| formula | space group | system | method | result | expt. |
|---|---|---|---|---|---|
| tetragonal C$_3$NbTaTi | P4mm, tetragonal | - | GGA-PBEsol | lowest optical-branch frequency at the BZ center (negative for an imaginary mode) 94.06 cm^-1; ρ$_{ph}$(300 K) in the ab plane 19.59 μΩ·cm; e-ph resistivity at 300 K (I ∥ c) 18.16 μΩ·cm; total EPC strength λ 0.629; 300 K electron mean free path 5.099 nm | - |
| trigonal MoSe$_3$TeZr | P3m1, trigonal | +1% biaxial strain in the (0001) plane, other dimensions held | r2SCAN+rVV10 | lowest optical-branch frequency at the BZ center (negative for an imaginary mode) 18.52 cm^-1 | - |
| trigonal BaO$_6$SnW | P312, trigonal | - | GGA-PBEsol | lowest optical-branch frequency at the BZ center (negative for an imaginary mode) 75.80 cm^-1; average electronic part of the relative permittivity 4.161; static refractive index n(0) averaged over directions 2.040; signed birefringence (n$_ε$ − n$_ω$) -0.286 | - |
| tetragonal S$_4$VY | I4$_1$/a, tetragonal | - | HSE | lowest optical-branch frequency at the BZ center (negative for an imaginary mode) 70.98 cm^-1 | - |
| trigonal Mg$_2$S$_3$TeZn$_2$ | P3m1, trigonal | - | WC | lowest optical-branch frequency at the BZ center (negative for an imaginary mode) 36.26 cm^-1 | - |
| trigonal GaNaSTe | P$\bar{3}$m1, trigonal | on the lattice of InGaSTe | HSE06+D3(BJ) | lowest optical-branch frequency at the BZ center (negative for an imaginary mode) -82.27 cm^-1 | - |
| W4Mo | Fmmm | +2.4% uniaxial strain along [010] | EAM (force field) | lowest optical-branch frequency at the BZ center (negative for an imaginary mode) 76.83 cm^-1 | - |
| black orthorhombic CsI$_3$Pb | - | +1% biaxial strain in the (001) plane | MACE-MPA-0 (machine-learned potential) | lowest optical-branch frequency at the BZ center (negative for an imaginary mode) 14.79 cm^-1 | - |
| monoclinic In$_2$N$_4$ScY | Pm, monoclinic | on the lattice of YIn2GaN4 | HSE | lowest optical-branch frequency at the BZ center (negative for an imaginary mode) 83.73 cm^-1 | - |
| rhombohedral As$_4$Ga$_2$In$_3$Sb | R3m, rhombohedral | - | r²SCAN | lowest optical-branch frequency at the BZ center (negative for an imaginary mode) 29.62 cm^-1 | - |
| La2CoGe | R3m | - | r²SCAN | lowest optical-branch frequency at the BZ center (negative for an imaginary mode) 76.81 cm^-1 | - |
| half-Heusler FeSbTa | F$\bar{4}$3m, cubic | - | r²SCAN | lowest optical-branch frequency at the BZ center (negative for an imaginary mode) 181.9 cm^-1; κ$_l$,avg (300 K) 30.84 W/(m K); mean κ$_{lat}$ of the monoisotopic crystal at T = 300 K 31.14 W/(m K) | thermal conductivity = 8.8 W/(m K) (polycrystal, 295 K, laser flash) |